## chalcopyrite-type CuPN2, -3.6% [001] uniaxial strain
LDA results
energy difference ΔE with respect to the unstrained lattice: 8.667 meV/atom
uniaxial stress (+ tensile, − compressive): -7.951 GPa

## Nb2Mo3 (R-3m), at 6 GPa
HSEsol results
theoretical VBM–CBM gap: 0.0 eV

## wurtzite GaP (P63mc), -1.5% biaxial strain in the (11-20) plane
r²SCAN results
min. optical phonon freq. at Γ (imag. as negative): 82.93 cm⁻¹
average lattice thermal conductivity at room temperature: 125.4 W/m·K
phonon thermal conductivity perpendicular to the c-axis at room temperature: 129.1 W/m·K
c-axis lattice thermal conductivity at room temperature: 118.0 W/m·K
direction-averaged lattice contribution to the thermal conductivity at room temperature with every element isotopically pure: 139.8 W/m·K
experiment: GaP (F-43m): thermal conductivity 0.77 W/(cm K) (300 K, n-type); unstrained GaP (F-43m): thermal conductivity 110 W/(m K) (300 K); unstrained GaP (zincblende, F-43m): thermal conductivity 77 W/(m K) (298 K)

## TiMo2AlC2 (P63/mmc)
GGA-PBEsol results
heat of formation: -0.5 eV per atom

## YSeO3F (P21/m), -1.5% [100] uniaxial strain
r2SCAN+D3(BJ)-ATM results
mean atomic volume: 16 Å³/atom

## Ba2AlBiO6 (Fm-3m)
AK13 results
birefringence (ne − no): 0.000

## BiCuHfS4 (Imma)
HSE results
theoretical lowest direct band-gap energy E_dir: 1.345 eV

## BaZrAs2O8 (P-3m1)
HLE16 results
remark: doubtful
electron effective mass: 0.89 m_e

## NaLiSnF6 (P312)
r²SCAN results
mean atomic volume: 12 Å³/atom

## Br2ICl (C2/m)
rVV10 results
remark: doubtful: it relaxed to a cell whose proportions differ from the given one's by over 8%
min. optical phonon freq. at Γ (imag. as negative): 29.70 cm⁻¹

## alpha-PbO2-type GeO2, shear strain of +1.8% between the [001] and [010] directions
LAK results
theoretical VBM–CBM gap: 3.0 eV
experiment: unstrained GeO2 (rutile, P42/mnm): band gap 4.68 eV

## TaAl2 (P6222), at 10 GPa
r²SCAN results
mean atomic volume: 16 Å³/atom

## CoPdSi4 (R-3m)
r²SCAN results
heat of formation: -0.3 eV per atom

## Ba2ZrSnO6 (Fm-3m)
r²SCAN results
shear modulus (VRH average): 99.66 GPa
E_Hill: 248.2 GPa
c11: 303.2 GPa
c12: 92.21 GPa
c44: 95.97 GPa

## TiNbVW (F-43m), -0.75% equibiaxial strain in (001)
GGA-PBEsol results
remark: without LO-TO splitting
maximum zone-center phonon frequency (no LO-TO splitting): 245 cm⁻¹

## delafossite PdCoO2 (R-3m), shear strain of +1.2% between the [11-20] and [1-100] directions
r²SCAN results
D(E) averaged from about 0.2 eV below to about 0.2 eV above EF: 0.127 states/eV per atom
direction-averaged Drude plasma frequency: 3.767 eV
direction-averaged ρλ: 23.25 10⁻¹⁶ Ω m²
energy difference ΔE with respect to the unstrained lattice: 0.430 meV/atom
shear stress σs: 1.185 GPa
experiment: unstrained PdCoO2 (R-3m): plasma energy 4.13 eV (in the basal plane, Drude-Lorentz fit to infrared conductivity)